MACE-MPA-0 (machine-learned potential) gives La₂PtPd₂ [Immm, #71] (remark: without LO-TO splitting) a top optical phonon of 152 cm-1.

Experimentally, ZnO (P63mc) has an electron affinity of 4.38 eV ((11-20) face). PBEsol predicts that the (112̄0) face of ZnO [R3m, #160] (6.4 Å film) has an electron affinity of 4.66 eV.

r²SCAN gives Ta2Ir5RuSi4 [I4/mmm] (remark: doubtful: the average over energy may be far from the value at the Fermi level itself, and can even change the other way) a density of states within about 0.4 eV of the Fermi level of 0.432 states/eV per atom.

HSE06 predicts that TiPdIn [P-62m] has a density of states within about 0.2 eV of the Fermi level of 0.255 states/eV per atom, a spin polarisation near the Fermi level of 14.99 % and a largest spin moment on one atom of 0.677 μB.

HSE06 gives a neutral Ge-on-Al antisite in Co2AlGe [Fm-3m] (32-atom cell, from the pure elements) (remark: doubtful: it includes the strain energy of another functional's geometry) a defect formation energy of 1.31 eV.

When MnSe (cubic, Fm-3m) is measured, the Debye temperature is 360 K. SevenNet-l3i5 (machine-learned potential) predicts that beta-MnSe has a longitudinal speed of sound in a polycrystal of 3.867 km/s, a transverse speed of sound in a polycrystal of 1.129 km/s and an elastic Debye temperature of 129.0 K.

PBEsol gives Y substituting for Zr (site 1 of 2) in HfZr3O8 [C222] (1 in 12) (remark: doubtful: the moment doesn't fit the electron count, so bands are partly filled on this k-mesh) a net spin moment of the cell of 0.893 μB and a largest spin moment on one atom of 0.086 μB.

Measurements on FeB (Pnma) find an ordered moment of 1.1 μB (for Fe, 4 K, magnetisation). PBEsol gives FeB [Pnma, #62] a density of states within about 0.4 eV of the Fermi level of 0.804 states/eV per atom, a spin polarisation near the Fermi level of -66.79 % and a largest spin moment on one atom of 1.167 μB.

HISS predicts that LuZn2 [Imma] has a calculated band gap of 0.00 eV.

PBEsol predicts that an Ag_Rh center (next to 12 Nb and 2 Rh) in Nb₁₃Rh₃ [Amm2, #38] (1 in 6) has a density of states within about 0.4 eV of the Fermi level of 0.841 states/eV per atom.

r²SCAN predicts that an Ir_Co center in Heusler MnCo₂Si [Fm3̄m, #225] (1 in 16) has a lattice constant a of 5.618 Å, a mean distance from the doped site to its 8 nearest neighbours of 2.498 Å and a change in volume per atom of 1.788 %.

PBEsol predicts that a neutral V vacancy in K2H2VOF5 [C2/c] (44-atom cell, from the pure elements) (remark: doubtful: two programs disagree under PBEsol) has a defect formation energy of 3.54 eV.

r²SCAN gives HfFe₂Ni₃ [Imm2, #44] a bulk modulus of 178 GPa.

SevenNet-0 (machine-learned potential) predicts that the (110) face of cubic Rb₃Bi [Fm3̄m, #225] (6.3 Å film) has a surface energy of 0.00 J/m2.

r²SCAN predicts that a Bi_P center in ZnSiPAs [I2₁2₁2₁, #24] (1 in 8) has a substitution energy of 1.80 eV.

PBEsol gives Mn₂Fe₂Ni₃ [Imm2, #44] (remark: doubtful) a net moment of 0.22 μB/atom.

r²SCAN gives Cr5Al8 [R3m] (remark: doubtful) a density of states within about 0.4 eV of the Fermi level of 0.478 states/eV per atom, a spin polarisation near the Fermi level of -4.54 % and a largest spin moment on one atom of 2.942 μB.

PET-MAD-S 1.6 (machine-learned potential) predicts that In substituting for Hg (2-fold site) in Hg2OCl [P-1] (1 in 16) has a substitution energy of -1.99 eV.

r²SCAN gives Cd substituting for Sb in Sn4SbAs2 [I-42m] (1 in 5) a density of states within about 0.4 eV of the Fermi level of 0.265 states/eV per atom.

HSE06 predicts that the (110) surface of CaSc4Ga5 [P4/mmm] (9.5 Å film) (remark: doubtful: it includes the strain energy of another functional's geometry) has a surface energy of 1.03 J/m2.

MS-PBEl predicts that Mg₂ScPd [Cmcm, #63] has a density of states within about 0.4 eV of the Fermi level of 0.622 states/eV per atom.

r2SCAN+D3(BJ)-ATM gives the (110) face of VAgAl₂ [P4/mmm, #123] (3.9 Å film) a work function of 4.20 eV.

HISS gives the (001) face of V₂TiO₅ [Cmcm, #63] (9.7 Å film) (remark: doubtful: this k-mesh is coarse for a metal) an ionization energy of 5.70 eV.

AM05 gives Cs₂BaCdHgS₄ [Cm, #8] (remark: doubtful: it includes the strain energy of another functional's geometry) an energy of formation of -1.04 eV/atom.